First-principles data

Compound	Space group	Case	measured	Functional	Remark	Result
GaN₆Sc₄Y	P2/m, no. 10	-	-	hybrid DFT (HSE06)	-	calculated E_gap 1.3 eV
ThCr2Si2-type Co₂NpSi₂	-	-	-	hybrid DFT (HSE06)	not the ground state	net magnetization 0.7 μ_B/atom
monoclinic benzene (C₆H₆)	P2₁/c, no. 14	+1.5% biaxial strain in the (001) plane	unstrained C6H6 (P21/c): volume 8.51 Å³/atom (296 K, diffraction)	HSE06+D3	-	volume per atom 10 A^3/atom
GeIn₂O₆Zn	P6̄m2, no. 187	-	-	DFT (LDA)	-	calculated E_gap 0.0 eV